Simulation summary

| Crystal | Space group | Case | Functional | Mean atomic volume [Å³/atom] | lab value |
|---|---|---|---|---|---|
| trigonal Au6CuPdIn2 | P3m1 | 1/1 SL | PET-OMat-S (machine-learned potential) | 20.1 | - |
| D022 TaAl3 | - | - | PET-OMAD-S (machine-learned potential) | 15.6 | volume = 15.75 Å³/atom (293 K, diffraction) |
| KRbGd2Se2S2 | P2/m | 1 + 1 superlattice | DFT-PBEsol | 28.0 | - |
| full-Heusler Fe2TiGe | Fm-3m | - | DFT (r2SCAN) | 11.8 | - |
| U2BiSbTe2 | P-4m2 | 1 + 1 superlattice | DFT (r2SCAN) | 30.3 | - |
| A15 Nb3Rh | - | - | r²SCAN+rVV10 | 16.9 | volume = 16.73 Å³/atom (diffraction) |
| MnP-type NiSi | - | - | PET-OMat-S (machine-learned potential) | 12.1 | volume = 12.10 Å³/atom (diffraction) |
| C54 TiGe2 | - | - | DFT (r2SCAN) | 15.8 | volume = 15.97 Å³/atom (diffraction) |
| hexagonal InB2 | P6/mmm | - | DFT (r2SCAN) | 11.8 | - |
| tetragonal La2Rh2Pd2BiSbAs2 | P4mm | 1/1 SL | DFT-PBEsol | 20.6 | - |
| Zn2Ga2O5 | R3m | - | DFT-PBEsol | 11.0 | - |
| Al6N3P2As | Pm | - | DFT (r2SCAN) | 14.9 | - |
| tetragonal TiNb2Cd | P4_2/mmc | - | r²SCAN+D3(BJ)-ATM | 18.0 | - |
| BaZnSbF | P4/nmm | - | vdW-DF-C09 | 22.9 | volume = 24.08 Å³/atom (293 K, diffraction) |
| SnS2 | Fd-3m | - | DFT-PBEsol | 23.2 | - |
| orthorhombic CdRu2P | Cmcm | - | DFT (r2SCAN) | 15.3 | - |
| hexagonal Ti4SnSb | P-6m2 | 1/1 SL | DFT-PBEsol | 17.6 | - |
| SrCaIr2O6 | C2/m | 2 + 2 superlattice | DFT (r2SCAN) | 11.8 | - |
| tetragonal CaMgPb2P4 | I-4 | 3/3 SL | PET-OMAD-S+D3(BJ) (machine-learned potential) | 27.3 | - |
| SnGeO4 | Cmmm | 1 + 1 superlattice | hybrid DFT (HSE06) | 10.6 | - |
| orthorhombic RhPt2AlGa | Cmmm | 1/1 SL | DFT (r2SCAN) | 14.6 | - |
| orthorhombic MoWRhCo | Pmmm | 2/2 SL | SevenNet-l3i5 (machine-learned potential) | 13.9 | - |
| Pd2NiPtSi2 | Pmm2 | 3 + 3 superlattice | DFT (r2SCAN) | 13.8 | - |
| trigonal Ag2AlGaO4 | P-3m1 | 1/1 SL | OFR2 | 11.4 | - |